haydeeite (Cu3Mg(OH)6Cl2): calculated and measured properties

Curie temperature
- calculated, r²SCAN+U+rVV10: 6.7 K
- measured: 4.2 K

Lattice constant c
- calculated, r²SCAN+D4: 5.721 Å
- calculated, r²SCAN: 5.776 Å
- calculated, rVV10: 5.757 Å
- calculated, r²SCAN+U+rVV10: 5.693 Å
- calculated, revPBE+D3: 5.663 Å
- calculated, B3LYP: 5.912 Å
- calculated, rev-vdW-DF2: 5.746 Å
- calculated, optB88-vdW: 5.755 Å
- calculated, GGA-PBE: 5.84 Å
- calculated, HSE: 5.806 Å
- calculated, PBE0: 5.803 Å
- calculated, BEEF-vdW: 5.901 Å
- calculated, DFT-LDA: 5.61 Å
- calculated, GGA-PBEsol: 5.698 Å
- measured: 5.747 Å (293 K, diffraction)